DFT results

| Formula | Symmetry | Method | Volume [Å³/atom] | expt. |
|---|---|---|---|---|
| Ba1 Ga2 O7 Sb2 | #155 | r2SCAN meta-GGA | 18.1 | - |
| TiF3 | Pm-3m | DFT (PBE) | 15.4 | TiF3 (R-3c): volume = 14.53 Å³/atom (diffraction) |